* rhombohedral Li2NbAsO6 in R-3: SevenNet-0 (machine-learned potential) enthalpy of formation -2.0 eV/atom
* hexagonal Pt3Al in P-6m2: LDA enthalpy of formation -0.5 eV/atom [experimental value: Pt3Al (P4/mbm): formation enthalpy = -280 kJ/mol (quoted from the de Boer 1988 and Pretorius 1991 compilations)]
* orthorhombic zirconium orthogermanate in Cmmm: SevenNet-0 (machine-learned potential) enthalpy of formation -2.4 eV/atom
* tetragonal NbRh4Al5 in P4/mmm: r²SCAN enthalpy of formation -1.0 eV/atom